Calculated properties

wurtzite GeC (P63mc), (10-10) surface, 11.2 Å film, hydrogen-capped | PBEsol | distance between the film's outermost nuclei other than H 9.295 Å | shortest distance between two atoms other than H 1.968 Å
Ge2SiSn (R3m, no. 160), (11-20) face, H-terminated 6.3 Å slab | PBE | surface energy relative to the bulk and H2 molecules 0.246 J/m²
MgS (magnesium sulfide) (P6_3mc, no. 186), (10-10) face, film 7.0 angstroms in thickness | PBE | electron affinity 3.85 eV
PtIn2 (Fm-3m), Pd substituting for Pt, 1 in 8 | PBEsol | substitution energy 0.22 eV
InSbSeTe2 (R3m, no. 160), freestanding sheet, 2L | PET-OMat-S+D3(BJ) (machine-learned potential) | cleavage energy 0.42 J/m2
K3O2S (P3, no. 143) | rSCAN | mean electron mass 0.68 m_e
CaGeSi (R3m, no. 160) | AM05 (remark: doubtful: it includes the strain energy of another functional's geometry) | energy of mixing from CaSi2 and CaGe2 in the R-3m structure 15.87 meV/atom
Ge5N8Si (I-4, no. 82) | PBE (remark: doubtful) | hole mass (harmonic mean over directions) 1.481 m_e
TiWO4 (titanium tungsten oxide) (I-4m2, no. 119), (100) face, film 5.8 angstroms in thickness | r2SCAN | work function 4.49 eV
3C-CSi (F-43m, no. 216), (110) face, H-terminated 6.2 Å slab | r²SCAN+D4 (remark: doubtful: it includes the strain energy of another functional's geometry) | surface energy relative to the bulk and H2 molecules 0.107 J/m²
In2MnFeO6 (indium manganese iron oxide) (P-6m2, no. 187), point defect O(i)^0, 30-site supercell | r2SCAN (remark: not the ground state; doubtful) | density of states within about 0.4 eV of the Fermi level 0.122 states/eV per atom | spin polarisation near the Fermi level 22.56 %
InGa2N3 (indium gallium nitride) (Cm, no. 8) | PBE+D3(BJ) | computed widest gap near the Fermi level 0.686 eV | computed gap between filled and empty levels 0.686 eV
face-centered cubic Cu | PBE | volume 11.8 Å³/atom; vs observed: volume = 11.58 Å³/atom (diffraction)
LiH2N (C2) | PBE0@PBE | computed widest gap near the Fermi level 5.638 eV | computed gap between filled and empty levels 5.638 eV
BiS3Sb, point defect Pb(Bi) in a sheet, site fraction 1/4 | vdW-DF-cx (remark: doubtful: it includes the strain energy of another functional's geometry) | substitution energy 0.36 eV
Ge2SSe (Pmc2_1, no. 26), freestanding sheet, 3L | rev-vdW-DF2 | mean distance to the nearest neighbour 2.485 Å | height between the outermost atoms 13.40 Å | mean spacing of the layers 5.387 Å
wurtzite CdS (P63mc), (10-10) surface, 7.2 Å film | PBE0@PBE | ionization energy 6.95 eV; vs observed: CdS (P63mc): ionisation energy = 7.21 eV
MgTa2O6 (magnesium tantalum oxide) (P4_2/mnm, no. 136), (100) face, film 7.1 angstroms in thickness | PBEsol | mean distance to the nearest neighbour 1.917 Å | distance between the film's outermost nuclei 6.811 Å | shortest distance between two atoms 1.818 Å
intermetallic NiW, thin film exposing the (110) face, ~9 Å thick, outermost W replaced by Pt | r2SCAN | work function 4.94 eV
Ge3N7SeSi3 (P1, no. 1), middle dopant pair | PBE (remark: doubtful: it includes the strain energy of another functional's geometry) | interaction energy of the pair (negative for attraction) -2.888 eV
Tl2ClBr (R-3m), (11-20) surface, 4.5 Å film | PBEsol | mean distance to the nearest neighbour 2.936 Å | distance between the film's outermost nuclei 2.309 Å | shortest distance between two atoms 2.901 Å
intermetallic NiCuIn (P3m1, no. 156), (11-20) face, film 6.5 angstroms in thickness | LDA | computed band gap 0.00 eV
Al2As3In2P (Pm, no. 6) | PBE | computed band gap 0.96 eV
Br2InNbP2 (Pm, no. 6) | SevenNet-0+D3(BJ) (machine-learned potential) | lowest optical phonon at the zone centre (negative if imaginary) 24.82 cm⁻¹